## ZnO (space group F-43m), +2% biaxial strain in the (111) plane
DFT (PBE) results
remark: without LO-TO splitting
highest-frequency Γ mode without LO–TO splitting: 349 1/cm
experiment: unstrained ZnO (P63mc): highest zone-centre phonon = 551.7 cm⁻¹ (single crystal, 10 K, inelastic neutron scattering)

## C2CrTa3 (space group P63/mmc)
MACE-MPA-0 (machine-learned potential) results
remark: without LO-TO splitting
highest-frequency Γ mode without LO–TO splitting: 633 1/cm